Within r²SCAN, defect chalcopyrite ZnGa2S4 in I-4 is found to have an E_f of -0.89 eV atom⁻¹.
Within HSE06 with PBE spin-orbit shift and PBE potential alignment, the MgZn3Se2Te2-on-Ga2In2PAs3 stack (Ga2In2PAs3 strain +0%, cation-first sequence) (remark: positive if it keeps its carrier in the second material) is found to have an offset between the valence band maxima of 0.891 eV and a ΔE_c of 0.181 eV.
Within r²SCAN, orthorhombic CdTaF7 in #63 is found to have a volume per atom of 16.9 Å^3/atom.
orthorhombic LaGaO3 was studied in r²SCAN, where its E_f equals -2.97 eV atom⁻¹.
GaP grown in a hydrogen ambient (10^−2 bar, 1000 °C, anion share 0.6) with Zn at a doping level of 10^18.5 cm⁻³ and given a post-growth anneal at 500 °C was studied in r²SCAN, where its log₁₀ of the hole density in cm⁻³ equals 18.37, its log₁₀ solid solubility (cm⁻³) equals 20.40 and its supersaturation expressed as a chemical potential difference equals -0.985 eV.
Within r²SCAN, the (100) facet of monoclinic Sr2Pd6Sb in #12 is found to have a surface energy of 1.03 J/m2.
Within r²SCAN+rVV10, 4H-PbI2 in #186 is found to have a volume per atom of 42.4 Å^3/atom. In the lab, it shows a volume of 41.84 Å³/atom (diffraction).
Within r²SCAN+rVV10, the (001) facet of tetragonal TlCl2 in #88 is found to have a surface energy of 0.19 J/m2.
Within r²SCAN+rVV10, monoclinic TiS3 in #11 is found to have a net spin moment of 0.00 μB per atom.
The (101) surface of Hf2Ni in I4/mcm (no spin) was studied in r²SCAN, where its E_vac − E_F equals 3.69 eV.
cubic Gd3SnC in #221 was studied in r²SCAN, where its calculated band-gap energy equals 0.00 eV.
Within r²SCAN, GdNiGa4 in Cmcm is found to have a net spin moment of 0.00 μB per atom.